RPBE+SOC gives rock-salt HfC in Fm-3m an average DOS within approximately ±0.2 eV of the Fermi level of 0.134 states/eV per atom.
r²SCAN+SOC predicts that TiWRuAg in P4mm has an average DOS within approximately ±0.2 eV of the Fermi level of 0.519 states/eV per atom and a mean carrier speed at the Fermi energy of 3.486 10⁵ m/s.
DFT (PBE) gives fcc Ca an average DOS within approximately ±0.2 eV of the Fermi level of 1.163 states/eV per atom, a mean carrier speed at the Fermi energy of 3.970 10⁵ m/s, an unscreened plasma energy averaged over polarisation directions of 4.534 eV and a direction-averaged ρλ of 11.30 10⁻¹⁶ Ω m².
DFT (PBEsol) predicts that NiAs-type PtBi has an average DOS within approximately ±0.2 eV of the Fermi level of 0.456 states/eV per atom, a mean carrier speed at the Fermi energy of 9.015 10⁵ m/s, an isotropic shear modulus μ (Hill approximation) of 33.11 GPa, a Hill-averaged Young's modulus of 91.15 GPa, a stiffness matrix element C11 of 155.3 GPa and a stiffness matrix element C12 of 109.2 GPa.
DFT (r2SCAN) predicts that hexagonal Sc$_{2}$Si in #194 (at the lattice parameters of Sc$_{2}$Al) has an average DOS within approximately ±0.2 eV of the Fermi level of 1.314 states/eV per atom.
DFT (PBEsol) gives cubic CaAu$_{5}$ in #216 an average DOS within approximately ±0.2 eV of the Fermi level of 0.316 states/eV per atom.
DFT (PBE) gives tetragonal TiTaCN in #123 an average DOS within approximately ±0.2 eV of the Fermi level of 0.352 states/eV per atom and a mean carrier speed at the Fermi energy of 7.765 10⁵ m/s.
DFT (PBEsol) predicts that Ta2NbC3 in I4/mmm has an average DOS within approximately ±0.2 eV of the Fermi level of 0.281 states/eV per atom, an isotropic shear modulus μ (Hill approximation) of 237.8 GPa, a Hill-averaged Young's modulus of 577.3 GPa, a stiffness matrix element C11 of 643.4 GPa, a stiffness matrix element C12 of 259.0 GPa and a stiffness matrix element C13 of 112.2 GPa.
optB88-vdW gives β′-MgAg (+2.4% biaxial (110) strain at constant perpendicular cell length) an average DOS within approximately ±0.2 eV of the Fermi level of 0.289 states/eV per atom, a mean carrier speed at the Fermi energy of 12.84 10⁵ m/s, an unscreened plasma energy averaged over polarisation directions of 8.447 eV, a direction-averaged ρλ of 9.356 10⁻¹⁶ Ω m² and a mean biaxial stress (tension positive) of 3.480 GPa.
DFT (PBE) predicts that L11 PtCu (remark: doubtful) has an average DOS within approximately ±0.2 eV of the Fermi level of 0.413 states/eV per atom.
DFT (PBEsol) gives delta-HfN (uniaxially strained by -0.8% along [110]) an average DOS within approximately ±0.2 eV of the Fermi level of 0.298 states/eV per atom, a mean carrier speed at the Fermi energy of 11.03 10⁵ m/s, an unscreened plasma energy averaged over polarisation directions of 9.309 eV, a direction-averaged ρλ of 6.512 10⁻¹⁶ Ω m², a total energy per atom referenced to zero strain of 0.869 meV atom⁻¹ and a tension-positive uniaxial stress of -3.111 GPa. Measurements on HfN (Fm-3m) find a plasma energy of 7.3 eV (film, 295 K, Drude-Lorentz fit to published optical spectra).
DFT (r2SCAN) predicts that tetragonal Hf$_{2}$Ge in #140 (+1.5% isotropic strain within the (001) plane) has an average DOS within approximately ±0.2 eV of the Fermi level of 0.358 states/eV per atom and a mean biaxial stress (tension positive) of 4.105 GPa.
DFT (PBE) predicts that hexagonal Zr$_{2}$RuC in #194 has an average DOS within approximately ±0.2 eV of the Fermi level of 0.675 states/eV per atom.
WC gives L12 YIn$_{3}$ (-3% isotropic strain within the (001) plane) an average DOS within approximately ±0.2 eV of the Fermi level of 0.468 states/eV per atom.
DFT (r2SCAN) gives Si-II an average DOS within approximately ±0.2 eV of the Fermi level of 0.331 states/eV per atom, a mean carrier speed at the Fermi energy of 13.32 10⁵ m/s, an unscreened plasma energy averaged over polarisation directions of 10.62 eV, a Drude ħω_p (ab-plane component) of 10.47 eV, a bare c-axis plasma frequency ω$_{p}$,c of 10.93 eV and a direction-averaged ρλ of 6.480 10⁻¹⁶ Ω m².
DFT (PBE) predicts that A15 Mo$_{3}$Si (remark: doubtful) has an average DOS within approximately ±0.2 eV of the Fermi level of 0.486 states/eV per atom.
DFT (PBE) predicts that Nb2AlC MAX phase in P63/mmc (-1.5% biaxial strain in the (10-10) plane) has an average DOS within approximately ±0.2 eV of the Fermi level of 0.391 states/eV per atom.
SCC-DFTB (tight binding) predicts that cubic Ag in #225 (+0.75% isotropic strain within the (001) plane) has an average DOS within approximately ±0.2 eV of the Fermi level of 0.338 states/eV per atom, a mean carrier speed at the Fermi energy of 11.66 10⁵ m/s, a total energy per atom referenced to zero strain of 0.231 meV atom⁻¹ and a mean biaxial stress (tension positive) of 0.288 GPa.
DFT (r2SCAN) predicts that AlB2-type YB$_{2}$ has an average DOS within approximately ±0.2 eV of the Fermi level of 0.286 states/eV per atom and a mean carrier speed at the Fermi energy of 6.487 10⁵ m/s.
DFT (PBEsol) predicts that cubic V$_{3}$NbN$_{4}$ in #221 has an average DOS within approximately ±0.2 eV of the Fermi level of 0.816 states/eV per atom.
DFT (PBEsol) predicts that Cu in Fm-3m has an average DOS within approximately ±0.2 eV of the Fermi level of 0.299 states/eV per atom, a mean carrier speed at the Fermi energy of 10.86 10⁵ m/s, an isotropic shear modulus μ (Hill approximation) of 60.02 GPa, a Hill-averaged Young's modulus of 160.9 GPa, a stiffness matrix element C11 of 208.9 GPa and a stiffness matrix element C12 of 147.4 GPa. As measured, it has a shear modulus of 46 GPa (298 K, annealed), a Young's modulus of 120 GPa (293 K, soft), a C11 of 168.4 GPa (single crystal, 300 K, adiabatic) and a C12 of 123 GPa (fcc, single crystal, 298 K).
PW91 predicts that rhombohedral WTaC in #160 has an average DOS within approximately ±0.2 eV of the Fermi level of 0.513 states/eV per atom and a mean carrier speed at the Fermi energy of 5.156 10⁵ m/s.
PW91 predicts that Ti$_{2}$AlN MAX phase (at a pressure of 15 GPa) has an average DOS within approximately ±0.2 eV of the Fermi level of 0.435 states/eV per atom.
DFT-LDA gives tetragonal NbWRhAl in #99 an average DOS within approximately ±0.2 eV of the Fermi level of 0.769 states/eV per atom and a mean carrier speed at the Fermi energy of 2.965 10⁵ m/s.
DFT (PBE) gives cubic RuTi in #221 (at the lattice parameters of RuAl) an average DOS within approximately ±0.2 eV of the Fermi level of 0.252 states/eV per atom and a mean carrier speed at the Fermi energy of 7.610 10⁵ m/s.
DFT (r2SCAN) predicts that fcc Ir in Fm-3m (at 2.5 GPa) has an average DOS within approximately ±0.2 eV of the Fermi level of 0.868 states/eV per atom, a mean carrier speed at the Fermi energy of 8.248 10⁵ m/s, an unscreened plasma energy averaged over polarisation directions of 10.85 eV and a direction-averaged ρλ of 3.723 10⁻¹⁶ Ω m². When Ir (Fm-3m) is measured, the product of resistivity and mean free path is 3.8 10⁻¹⁶ Ω m² (film, 295 K, by Fuchs' model, Fuchs-Sondheimer fit of resistivity against thickness).
DFT-LDA predicts that hexagonal VP in #194 has an average DOS within approximately ±0.2 eV of the Fermi level of 0.975 states/eV per atom.
DFT (r2SCAN) predicts that hexagonal MgCu$_{2}$ in #191 (at the lattice parameters of LaCu$_{2}$) has an average DOS within approximately ±0.2 eV of the Fermi level of 0.353 states/eV per atom, a mean carrier speed at the Fermi energy of 9.715 10⁵ m/s, an isotropic shear modulus μ (Hill approximation) of 6.79 GPa, a Hill-averaged Young's modulus of 16.86 GPa, a stiffness matrix element C11 of 42.76 GPa and a stiffness matrix element C12 of 26.32 GPa. When unstrained MgCu2 (Fd-3m) is measured, the shear modulus is 36 GPa (Voigt average from measured stiffnesses).
DFT (PBEsol) predicts that L12 NbRh$_{3}$ has an average DOS within approximately ±0.2 eV of the Fermi level of 0.550 states/eV per atom, a mean carrier speed at the Fermi energy of 5.360 10⁵ m/s, an isotropic shear modulus μ (Hill approximation) of 165.5 GPa, a Hill-averaged Young's modulus of 415.7 GPa, a stiffness matrix element C11 of 447.1 GPa and a stiffness matrix element C12 of 202.6 GPa.
DFT (PBEsol) gives B2 RuHf an average DOS within approximately ±0.2 eV of the Fermi level of 0.243 states/eV per atom, a mean carrier speed at the Fermi energy of 7.224 10⁵ m/s, an isotropic shear modulus μ (Hill approximation) of 104.8 GPa, a Hill-averaged Young's modulus of 270.7 GPa, a stiffness matrix element C11 of 406.1 GPa and a stiffness matrix element C12 of 121.0 GPa.
r²SCAN+SOC predicts that orthorhombic SnGe in #51 (remark: doubtful) has an average DOS within approximately ±0.2 eV of the Fermi level of 0.061 states/eV per atom.
PBEsol+SOC predicts that B2 YIr (remark: doubtful: the k-mesh, or the interpolation on it, may be too coarse) has an average DOS within approximately ±0.2 eV of the Fermi level of 0.217 states/eV per atom and a mean carrier speed at the Fermi energy of 2.133 10⁵ m/s.